First-principles data

r2SCAN meta-GGA predicts that c-boron nitride has a volume of 5.9 Å3/atom. As measured, it has a volume of 5.91 Å³/atom (diffraction).